1. Ga4As3P in P-43m: HSE06 calculated smallest direct gap 1.431 eV; vs experiment: Ga4As3P (alloy, F-43m): band gap 1.72 eV (film, photoluminescence)
2. 3R-molybdenum(IV) sulfide in R3m: GW (G0W0 from PBE) calculated smallest direct gap 2.301 eV